Computed values

Pb2CGe (space group P-4m2) | optB88-vdW | single-crystal elastic constant C33 56.51 GPa | single-crystal elastic constant C44 24.42 GPa | Poisson's ratio (Hill) 0.322 | polycrystalline P-wave velocity 3.014 km s⁻¹ | isotropic aggregate V$_S$ 1.545 km s⁻¹ | Debye temperature from elastic constants 172.4 K
wurtzite ZnS (space group No. 186) | PBE+D3(BJ) | single-crystal elastic constant C33 147.1 GPa | single-crystal elastic constant C44 26.74 GPa | Poisson's ratio (Hill) 0.314 | polycrystalline P-wave velocity 5.370 km s⁻¹ | isotropic aggregate V$_S$ 2.795 km s⁻¹ | Debye temperature from elastic constants 345.5 K [observed: C33 138 GPa (single crystal, ultrasonic), C44 29 GPa (single crystal, ultrasonic), Poisson's ratio 0.31 (single crystal); ZnS (F-43m): transverse speed of sound 2.776 km/s (295 K, Voigt-Reuss-Hill average of measured elastic constants); ZnS (cubic, F-43m): Debye temperature 315 K (300 K); ZnS (sphalerite, F-43m): longitudinal speed of sound 5.38 km/s]
Ba$_3$Si (barium silicide) (space group No. 193) | PBE+D3(BJ) | single-crystal elastic constant C33 12.22 GPa | single-crystal elastic constant C44 3.35 GPa
Pb$_2$SSe (space group No. 166) | DFT (LDA) | single-crystal elastic constant C33 89.99 GPa | single-crystal elastic constant C44 55.37 GPa | Poisson's ratio (Hill) 0.259 | polycrystalline P-wave velocity 3.595 km s⁻¹ | isotropic aggregate V$_S$ 2.050 km s⁻¹ | Debye temperature from elastic constants 229.7 K
MgI2 (space group P42/nmc) | r²SCAN+D3(BJ) | single-crystal elastic constant C33 14.25 GPa | single-crystal elastic constant C44 6.53 GPa | Poisson's ratio (Hill) 0.297
InScN$_2$ (indium scandium nitride) (space group No. 156) | BLYP | single-crystal elastic constant C33 171.9 GPa | single-crystal elastic constant C44 46.85 GPa
Li$_3$SbTe$_3$S (space group No. 160) | DFT-PBEsol | single-crystal elastic constant C33 12.78 GPa | single-crystal elastic constant C44 5.51 GPa
CdZnTe$_2$ (cadmium zinc telluride) (space group No. 156) | DFT-r2SCAN | single-crystal elastic constant C33 87.88 GPa | single-crystal elastic constant C44 15.41 GPa | Poisson's ratio (Hill) 0.317 | polycrystalline P-wave velocity 3.464 km s⁻¹ | isotropic aggregate V$_S$ 1.792 km s⁻¹ | Debye temperature from elastic constants 189.0 K
MgCd$_3$Te$_4$ (magnesium cadmium telluride) (space group No. 156) | revPBE | single-crystal elastic constant C33 48.07 GPa | single-crystal elastic constant C44 8.45 GPa
KMgAs (potassium magnesium arsenide) (space group No. 129) | DFT-PBEsol | single-crystal elastic constant C33 43.64 GPa | single-crystal elastic constant C44 14.08 GPa | Poisson's ratio (Hill) 0.229 | polycrystalline P-wave velocity 4.353 km s⁻¹ | isotropic aggregate V$_S$ 2.582 km s⁻¹ | Debye temperature from elastic constants 286.2 K
InB$_2$AlN$_4$ (space group No. 115) | DFT-r2SCAN | single-crystal elastic constant C33 483.2 GPa | single-crystal elastic constant C44 148.4 GPa | Poisson's ratio (Hill) 0.256 | polycrystalline P-wave velocity 9.335 km s⁻¹ | isotropic aggregate V$_S$ 5.345 km s⁻¹ | Debye temperature from elastic constants 849.3 K
ST12 Ge | PW91 | single-crystal elastic constant C33 73.31 GPa | single-crystal elastic constant C44 42.76 GPa | Poisson's ratio (Hill) 0.185 | estimated Vickers hardness (empirical correlation) 6.232 GPa | polycrystalline P-wave velocity 4.389 km s⁻¹ | isotropic aggregate V$_S$ 2.729 km s⁻¹ [observed: Ge (Fd-3m): Poisson's ratio 0.26 (296 K), longitudinal speed of sound 5.4 km/s, transverse speed of sound 3.1 km/s (293 K); Ge (diamond, Fd-3m): Knoop hardness 800 kgf/mm² (298 K)]
Na$_2$Be$_2$AsSb (space group No. 187) | DFT (LDA) (remark: doubtful) | single-crystal elastic constant C33 50.68 GPa | single-crystal elastic constant C44 21.44 GPa | Poisson's ratio (Hill) 0.210 | polycrystalline P-wave velocity 5.024 km s⁻¹ | isotropic aggregate V$_S$ 3.046 km s⁻¹ | Debye temperature from elastic constants 373.2 K
YGa$_2$N$_3$ (yttrium gallium nitride) (space group No. 164) | DFT-PBE | single-crystal elastic constant C33 369.2 GPa | single-crystal elastic constant C44 73.60 GPa | Poisson's ratio (Hill) 0.321 | polycrystalline P-wave velocity 6.439 km s⁻¹ | isotropic aggregate V$_S$ 3.305 km s⁻¹ | Debye temperature from elastic constants 489.4 K
NaLiCl$_2$ (sodium lithium chloride) (space group No. 123) | DFT-PBEsol | single-crystal elastic constant C33 60.31 GPa | single-crystal elastic constant C44 15.76 GPa | Poisson's ratio (Hill) 0.245 | polycrystalline P-wave velocity 5.012 km s⁻¹ | isotropic aggregate V$_S$ 2.911 km s⁻¹ | Debye temperature from elastic constants 357.6 K
NaCu$_3$OS (space group No. 160) | PBE+U+D3 | single-crystal elastic constant C33 89.22 GPa | single-crystal elastic constant C44 4.05 GPa | Poisson's ratio (Hill) 0.449 | polycrystalline P-wave velocity 3.538 km s⁻¹ | isotropic aggregate V$_S$ 1.078 km s⁻¹ | Debye temperature from elastic constants 139.1 K
In$_2$ClBr (space group No. 166) | WC | single-crystal elastic constant C33 24.74 GPa | single-crystal elastic constant C44 14.24 GPa | Poisson's ratio (Hill) 0.384 | polycrystalline P-wave velocity 2.681 km s⁻¹ | isotropic aggregate V$_S$ 1.162 km s⁻¹ | Debye temperature from elastic constants 122.3 K
Pb$_2$ZrTiO$_6$ (lead zirconium titanium oxide) (space group No. 99) | DFT-PBEsol | single-crystal elastic constant C33 111.6 GPa | single-crystal elastic constant C44 29.97 GPa | Poisson's ratio (Hill) 0.323 | polycrystalline P-wave velocity 4.674 km s⁻¹ | isotropic aggregate V$_S$ 2.389 km s⁻¹ | Debye temperature from elastic constants 334.4 K
anatase HfO$_2$ | DFT-PBEsol | single-crystal elastic constant C33 233.7 GPa | single-crystal elastic constant C44 26.89 GPa | Poisson's ratio (Hill) 0.385 | polycrystalline P-wave velocity 5.570 km s⁻¹ | isotropic aggregate V$_S$ 2.413 km s⁻¹ | Debye temperature from elastic constants 338.6 K [observed: HfO2 (P21/c): Debye temperature 484 K (polycrystal, from elastic constants, from sonic-resonance elastic moduli); HfO2 (phase not stated): Poisson's ratio 0.2]
BaMgSi (space group P4/nmm) | DFT-r2SCAN | single-crystal elastic constant C33 54.14 GPa | single-crystal elastic constant C44 20.96 GPa | Poisson's ratio (Hill) 0.215 | polycrystalline P-wave velocity 4.376 km s⁻¹ | isotropic aggregate V$_S$ 2.637 km s⁻¹ | Debye temperature from elastic constants 285.1 K
TiMoN2 (space group P-3m1) | DFT (LDA) | single-crystal elastic constant C33 842.8 GPa | single-crystal elastic constant C44 289.5 GPa | Poisson's ratio (Hill) 0.227 | polycrystalline P-wave velocity 9.497 km s⁻¹ | isotropic aggregate V$_S$ 5.642 km s⁻¹ | Debye temperature from elastic constants 878.8 K
Hf$_2$SSe$_3$ (space group No. 156) | r²SCAN+rVV10 | single-crystal elastic constant C33 36.56 GPa | single-crystal elastic constant C44 10.69 GPa | Poisson's ratio (Hill) 0.217
ScGa$_2$AlO$_6$ (scandium gallium aluminum oxide) (space group No. 146) | DFT-PBEsol | single-crystal elastic constant C33 312.6 GPa | single-crystal elastic constant C44 86.27 GPa | Poisson's ratio (Hill) 0.303 | polycrystalline P-wave velocity 8.016 km s⁻¹ | isotropic aggregate V$_S$ 4.258 km s⁻¹ | Debye temperature from elastic constants 660.9 K
Ga$_2$TeSe (space group No. 186) | rev-vdW-DF2 | single-crystal elastic constant C33 33.37 GPa | single-crystal elastic constant C44 8.34 GPa | Poisson's ratio (Hill) 0.248
ZnPtF$_6$ (zinc platinum fluoride) (space group No. 148) | DFT-PBE | single-crystal elastic constant C33 77.96 GPa | single-crystal elastic constant C44 36.23 GPa
K$_2$BrI (space group No. 123) | DFT-PBE | single-crystal elastic constant C33 34.46 GPa | single-crystal elastic constant C44 1.58 GPa
Pb3SeTe2 (space group P-6m2) | DFT-PBEsol | single-crystal elastic constant C33 83.65 GPa | single-crystal elastic constant C44 31.42 GPa
wurtzite AlAs (space group No. 186), using the GaAs cell parameters | DFT-PBEsol | single-crystal elastic constant C33 151.0 GPa | single-crystal elastic constant C44 30.65 GPa
SiC (space group No. 166) | optB88-vdW | single-crystal elastic constant C33 481.4 GPa | single-crystal elastic constant C44 127.6 GPa
trigonal Se (space group No. 152) | PBE+D3(BJ) (remark: doubtful: it relaxed to a cell whose proportions differ from the given one's by over 8%) | single-crystal elastic constant C33 99.69 GPa | single-crystal elastic constant C44 38.04 GPa | Poisson's ratio (Hill) 0.220 [observed: C33 76.1 GPa (trigonal, single crystal, 298 K), C44 18.3 GPa (at room temperature, on a single crystal), Poisson's ratio 0.27 (from measured elastic constants, ultrasonic)]
HfNbN2 (space group P4/mmm) | DFT-r2SCAN | single-crystal elastic constant C33 602.6 GPa | single-crystal elastic constant C44 106.8 GPa | Poisson's ratio (Hill) 0.294 | polycrystalline P-wave velocity 6.705 km s⁻¹ | isotropic aggregate V$_S$ 3.624 km s⁻¹ | Debye temperature from elastic constants 537.5 K
ScYAlN$_3$ (scandium yttrium aluminum nitride) (space group No. 156) | DFT (LDA) | single-crystal elastic constant C33 448.4 GPa | single-crystal elastic constant C44 133.2 GPa | Poisson's ratio (Hill) 0.247 | polycrystalline P-wave velocity 8.735 km s⁻¹ | isotropic aggregate V$_S$ 5.060 km s⁻¹ | Debye temperature from elastic constants 751.8 K